Computed values

TaPt in Pmma by HSE06 → bulk modulus B<sub>0</sub> 267 GPa
Mo<sub>3</sub>Ir<sub>2</sub>NiSi<sub>3</sub> in P3m1 by PET-OMat-S (machine-learned potential) → lowest zone-center optical phonon frequency (negative if imaginary) 49.78 cm^-1
SrCaNI in P-3m1 by PET-OMat-S (machine-learned potential) → lowest zone-center optical phonon frequency (negative if imaginary) 44.67 cm^-1
F in I4/m, at 4 GPa by r²SCAN+D3(BJ) → volume change -18.66 %
YbCu2 in Fd-3m by r2SCAN → volume 15.9 Å^3/atom [observed: YbCu2 (Imma): volume 18.22 Å³/atom (diffraction)]
GeAs2Te4 in R3m, R3m order with 20% unlike pairs by MACE-MPA-0 (machine-learned potential) (remark: doubtful: it includes the strain energy of another functional's geometry) → energy per atom referenced to the R-3m-ordered phase with 40% unlike pairs 3.287 meV atom⁻¹
BeHg3S4 in P-43m by PBEsol → computed minimum direct band gap 0.578 eV
Hf6NO in P-3, +2% biaxial strain in the (0001) plane by PET-MAD-S 1.6 (machine-learned potential) → volume 17.6 Å^3/atom
PbOsF6 in R-3m by r2SCAN → E<sub>f</sub> -2.14 eV per atom
CsNa<sub>2</sub>NbO<sub>4</sub> in I-42m by PBEsol → volume 17.7 Å^3/atom
Nb<sub>3</sub>Co<sub>8</sub>Pt in P3m1, 6 GPa by PBEsol → DOS within ~0.4 eV of E<sub>F</sub> 1.282 states/eV per atom, spin polarization around the Fermi energy -5.90 %, maximum local spin moment 0.573 μB
V<sub>2</sub>ReAl in P4<sub>2</sub>/mmc by r2SCAN (remark: doubtful: two programs disagree under PBEsol) → real part of the complex refractive index at 589 nm 4.201, extinction coefficient k at 589 nm 3.552, extinction coefficient k at 193 nm 2.205
Ba<sub>2</sub>CoOsO<sub>6</sub> in P4/mmm, P4/mmm chemical order, 67% hetero-pairs by HSE06 → DOS within ~0.4 eV of E<sub>F</sub> 0.140 states/eV per atom, spin polarization around the Fermi energy 36.04 %, maximum local spin moment 3.135 μB
MgInSnSb in P4mm, +0.75% uniaxial deformation along [001] by r²SCAN-L → strain energy -1.836 meV atom⁻¹, uniaxial stress (+ tensile, − compressive) 0.148 GPa
Mg<sub>3</sub>Au<sub>4</sub>Ga in P4/mmm by MACE-MPA-0 (machine-learned potential) → volume 17.9 Å^3/atom
ordered Hf<sub>0.5</sub>Zr<sub>0.5</sub>O<sub>2</sub> in I4<sub>1</sub>/a, under biaxial strain of +1% in the (001) plane by HSE06@PBE → computed minimum direct band gap 6.199 eV
CdHg<sub>2</sub>S<sub>2</sub>Se in R3m by WC → volume 26.5 Å^3/atom
Ba<sub>2</sub>BiH in P4/nmm by PET-OMat-S (machine-learned potential) (remark: without LO-TO splitting) → highest Γ-point phonon frequency 779 cm^-1
gallium dibromide (GaBr<sub>2</sub>) in C2/m, 6 GPa by rev-vdW-DF2 → electron effective mass 0.29 m₀
Ag2AlBiO4 in P2/m by SevenNet-0 (machine-learned potential) (remark: without LO-TO splitting) → highest Γ-point phonon frequency 579 cm^-1
Y<sub>3</sub>Ge<sub>7</sub> in Cmmm, under biaxial strain of +2.4% in the (001) plane by PBEsol → DOS within ~0.2 eV of E<sub>F</sub> 0.393 states/eV per atom, strain energy 9.399 meV atom⁻¹, mean biaxial stress (tension positive) 3.027 GPa
ordered Ge<sub>0.75</sub>Si<sub>0.25</sub> in P2<sub>1</sub>/m, under biaxial strain of -2% in the (001) plane by Tersoff (force field) (remark: without LO-TO splitting) → highest Γ-point phonon frequency 516 cm^-1
CuScTe<sub>2</sub> in I-42d by SevenNet-l3i5 (machine-learned potential) → bulk modulus B<sub>0</sub> 37 GPa
IrCo<sub>3</sub>Ni in Imm2 by r2SCAN → magnetization M 0.00 μB/atom
Fe<sub>3</sub>CuSi<sub>4</sub> in R3 by PET-OMat-S (machine-learned potential) → second-order elastic constant C<sub>44</sub> 85.95 GPa, VRH Poisson's ratio 0.276, polycrystalline longitudinal sound velocity 7.278 km/s, v<sub>t</sub> (polycrystal) 4.051 km/s, Debye temperature from elastic wave velocities 600.3 K
CSe2 in P42/mnm, at 1.5 GPa by MS2 → computed minimum direct band gap 1.997 eV
TaCu in Pm-3m by SCAN → DOS within ~0.2 eV of E<sub>F</sub> 0.362 states/eV per atom, ⟨v<sub>F</sub>⟩ 3.478 10⁵ m/s
BaCu<sub>2</sub>O<sub>2</sub> in I4<sub>1</sub>/amd, +3% uniaxial deformation along [001] by PBEsol → strain energy 4.219 meV atom⁻¹, uniaxial stress (+ tensile, − compressive) 2.856 GPa
CrRh in Amm2 by HSE06 (remark: doubtful: it includes the strain energy of another functional's geometry) → E<sub>f</sub> 0.46 eV per atom
niobium monoselenide (NbSe) in P4/nmm by LAK (remark: doubtful) → ⟨v<sub>F</sub>⟩ 3.883 10⁵ m/s
Ba<sub>2</sub>SrTi<sub>3</sub>O<sub>9</sub> in Pm by SevenNet-0 (machine-learned potential) → volume 13.2 Å^3/atom
VBr<sub>2</sub>I in Ama2, parallel spin alignment by HSE06+D3(BJ) → magnetization M 0.50 μB/atom